Simulation summary

Compound; Symmetry; observed; Theory; Mean atomic volume [A^3/atom]
Ti-Zn compound Ti₅Zn; Cmmm, No. 65; -; r²SCAN; 16.7
barium gallium oxide Ba₆Ga₃O; P2₁, No. 4; -; r²SCAN; 39.1
Hf-Ni-Zn-Ga compound Hf₂Ni₄ZnGa; P-3m1, No. 164; -; r²SCAN; 14.1
rhombohedral PuGa₃; -; -; r²SCAN; 19.4
Tl₅AtCl₄; C2/m, No. 12; -; r2SCAN+rVV10; 33.5
C7H5Cl2O2Re; P21/m; volume 13.45 Å³/atom (293 K, diffraction); r2SCAN+rVV10; 12.5
strontium chromium oxide SrCrO₄; I4₁/amd, No. 141; SrCrO4 (P21/c): volume 14.26 Å³/atom (diffraction); r²SCAN; 15.4
magnesium scandium niobium nitride Mg₂ScNbN₄; P2/m, No. 10; -; r²SCAN; 10.7
Hf-Fe-Au compound HfFe₄Au; F-43m, No. 216; -; r²SCAN; 13.9
strontium mercury iridium oxide Sr₂HgIrO₆; R-3, No. 148; -; r²SCAN; 14.0
Ca-La-Pd-Ga compound CaLa₂Pd₄Ga₂; C2/m, No. 12; -; r²SCAN; 22.0
Sc-Pt-Al compound Sc₂PtAl₃; R-3m, No. 166; -; r²SCAN; 17.3
Ca3AsP2; P-62m; -; r2SCAN+rVV10; 24.6
Ca-Pt-Sn compound CaPtSn₄; P2₁/m, No. 11; -; r²SCAN; 24.9
Pt-Ag compound Pt₅Ag₄; I4/mmm, No. 139; -; r²SCAN; 16.0
Sb; Imm2, No. 44; Sb (R-3m): volume 30.14 Å³/atom (diffraction); r2SCAN+rVV10; 33.8
Sn₄Te₃Se; Cmmm, No. 65; -; r2SCAN+rVV10; 30.5
Nd2Zn5Pb; Cmcm; volume 21.12 Å³/atom (200 K, diffraction); r²SCAN; 20.9
promethium copper magnesium selenide PmCuMgSe₃; P2₁/m, No. 11; -; r²SCAN; 22.2
C15H12N4; P-1; -; r2SCAN+rVV10; 9.6
barium magnesium bismuth hydride BaMgBiH; P3m1, No. 156; -; r2SCAN+rVV10; 26.4
titanium vanadium selenide TiVSe₃; R-3, No. 148; -; r²SCAN; 20.6
La-Cu-Ga compound LaCuGa₆; P4/mmm, No. 123; -; r²SCAN; 18.5
Sc6PuO12; R-3; -; r2SCAN+U; 11.8